Simulation summary

Formula & Symmetry & experimental value & Theory & Remark & Result \\
\hline
cadmium dichloride & R$\bar{3}$m & - & PBE & the highest polar mode's & zone-center transverse-optic mode frequency ω$_{TO}$ 201 cm⁻¹ \\
matlockite-type bismuth(III) oxyiodide & - & - & LDA & - & formation enthalpy -1.13 eV atom⁻¹ \\
mercury monochloride & I4/mmm & highest zone-centre phonon = 275 cm⁻¹ (Raman scattering) & B3LYP & without LO-TO splitting & maximum zone-center phonon frequency (no LO-TO splitting) 280 cm⁻¹ \\
cubic perovskite potassium metaniobate & - & C44 = 90 GPa (cubic, high-temperature cubic phase) & optB86b-vdW & - & c$_{33}$ 407 GPa; c$_{44}$ 94.9 GPa; c$_{66}$ 94.9 GPa \\
AlSb & F-43m & static permittivity = 12.04 & B3LYP & - & static dielectric constant κ 11.5 \\
HgGdCsSe$_3$ & Cmcm & volume = 31.44 Å³/atom (153 K, diffraction) & LAK & - & atomic volume 33.5 Å^3/atom \\
L21 SnMnRh$_2$ & - & a = 6.242 Å (diffraction) & r²SCANh & - & a-axis length 6.247 Å \\
CdI2-type iron diiodide & - & - & r²SCAN+rVV10 & in its own antiferromagnetic order & magnetic moment 0.00 μ_B/atom \\
goslarite (ZnSO$_4$·7H$_2$O) & - & - & LDA & - & isotropic shear modulus 14.3 GPa; E$_{iso}$ 37.8 GPa; Poisson coefficient ν in the isotropic approximation 0.323; c$_{11}$ 50.7 GPa; c$_{12}$ 28.0 GPa; c$_{13}$ 28.7 GPa \\
beryllium & P6$_3$/mmc & C33 = 336.4 GPa (single crystal, 298 K, adiabatic), C44 = 162.5 GPa (hcp, single crystal), C66 = 132.8 GPa (hcp, 300 K) & optB88-vdW & - & c$_{33}$ 375 GPa; c$_{44}$ 167 GPa; c$_{66}$ 139 GPa \\
rock-salt sodium bromide & Fm$\bar{3}$m & shear modulus = 11.6 GPa, Young's modulus = 29.26 GPa (NaCl structure, polycrystal, 298 K, Voigt-Reuss-Hill average of single-crystal constants, from single-crystal elastic constants), Poisson's ratio = 0.27 (single crystal, 300 K, isotropic average of handbook single-crystal elastic constants), C11 = 41.1 GPa, C12 = 9.7 GPa (rock-salt, single crystal, 293 K) & r²SCAN+D4 & - & isotropic shear modulus 14.0 GPa; E$_{iso}$ 35.1 GPa; Poisson coefficient ν in the isotropic approximation 0.248; c$_{11}$ 50.0 GPa; c$_{12}$ 9.8 GPa; c$_{13}$ 9.8 GPa \\
Y$_3$Al$_5$O$_{12}$ garnet & - & longitudinal speed of sound = 8.6 km/s (garnet, single crystal), transverse speed of sound = 4.95 km/s, Debye temperature = 741 K (from elastic constants) & rev-vdW-DF2 & - & sound velocity, longitudinal 8.41 km s⁻¹; transverse sound velocity v$_t$ 4.85 km s⁻¹; T$_D$ 722 K \\
cubic rubidium calcium trifluoride & - & shear modulus = 27.28 GPa (cubic perovskite, 298 K, Hill average of measured single-crystal elastic constants, ultrasonic pulse), Poisson's ratio = 0.27 (perovskite, 298 K, Hill average of measured single-crystal constants, ultrasonic pulse) & vdW-DF2 & - & isotropic shear modulus 27.9 GPa; E$_{iso}$ 70.7 GPa; Poisson coefficient ν in the isotropic approximation 0.268; c$_{11}$ 109 GPa; c$_{12}$ 21.8 GPa; c$_{13}$ 21.8 GPa \\
rock-salt terbium(III) nitride & - & - & BEEF-vdW & - & isotropic shear modulus 119 GPa; E$_{iso}$ 284 GPa; Poisson coefficient ν in the isotropic approximation 0.195; c$_{11}$ 318 GPa; c$_{12}$ 74.5 GPa; c$_{13}$ 74.5 GPa \\
cubic cadmium difluoride & - & refractive index = 1.56 (at 589 nm, 298 K) & revPBE+D3 & of the electrons alone, at long wavelengths & optical refractive index 1.68; birefringence Δn 0.000 \\
olivine-type Mg$_2$GeSe$_4$ & - & band gap = 2.02 eV (orthorhombic, single crystal) & r²SCANh & - & calculated E$_g$^dir 2.63 eV \\